First-principles data

TiSn2S3Se3 (P3m1)
functional: HSE06+D3(BJ)
computed lowest direct bandgap: 1.069 eV
directional harmonic mean hole mass ⟨1/m_h*⟩⁻¹: 0.248 m0
Voigt–Reuss–Hill shear modulus: 28.57 GPa
E_VRH: 70.39 GPa
elastic stiffness c11: 139.9 GPa
elastic stiffness c12: 34.11 GPa

RbIBrCl (R3m)
functional: SG4
mean electronic dielectric constant ε_∞: 3.510
direction-averaged n(0): 1.873
refractive index difference n_e − n_o: 0.533

MgBeGe2P4 (I-4)
functional: optPBE-vdW
V/N: 20.3 Å3/atom

1T-silicon ditelluride, -1.2% isotropic strain within the (0001) plane
functional: DFT-r2SCAN
remark: doubtful
density of electronic states g(E) within roughly 0.2 eV on either side of the Fermi level: 0.389 states/eV per atom
average Fermi velocity: 5.625 10⁵ m/s

palladium(IV) fluoride (Fdd2), +1.6% isotropic strain within the (001) plane
functional: HISS
computed VBM–CBM gap: 3.95 eV

Fe3Mo3Ge2 (R32)
functional: DFT-HSE06
remark: doubtful
formation energy: 0.13 eV atom⁻¹

CuAgZnSiTe4 (I-4)
functional: PET-OMat-S (machine-learned potential)
V/N: 29.0 Å3/atom

SiGe (Iba2)
functional: TPSS
remark: doubtful: it includes the strain energy of another functional's geometry
formation energy: 0.16 eV atom⁻¹

YLi4Ag (F-43m)
functional: DFT-HSE06
computed VBM–CBM gap: 0.00 eV

TiIr (Cmcm)
functional: MS-B86bl
computed VBM–CBM gap: 0.00 eV
experiment: TiIr (phase not stated): band gap = 0 eV (a metal, no gap)

SrSbAsO6 (P312)
functional: DD-PBE0
computed VBM–CBM gap: 6.34 eV

AlB4P5 (R3m)
functional: LAK
remark: doubtful: it includes the strain energy of another functional's geometry
formation energy: -0.35 eV atom⁻¹

MgGe3O4 (I4mm)
functional: r²SCAN+rVV10
remark: doubtful
directional harmonic mean hole mass ⟨1/m_h*⟩⁻¹: 2.104 m0

MgAl2O4 (Cmcm)
functional: rigid-ion Morse (force field)
V/N: 8.5 Å3/atom
experiment: MgAl2O4 (Fd-3m): volume = 9.45 Å³/atom (diffraction)

cubic zinc dioxide, +2% isotropic strain within the (001) plane
functional: PET-OMat-S (machine-learned potential)
lowest zone-center optical phonon frequency (negative if imaginary): 114.2 cm⁻¹

CsLiSnBr4Cl2 (C2)
functional: DFT-HSE06
V/N: 36.6 Å3/atom